gallium sulfide (GaS) in #166, +2.4% biaxial strain in the (0001) plane
functional: LDA
calculated band gap: 0.9 eV
experimental value: GaS (3-layer polytype, R-3m): band gap = 2.55 eV (film, room-temperature photoluminescence)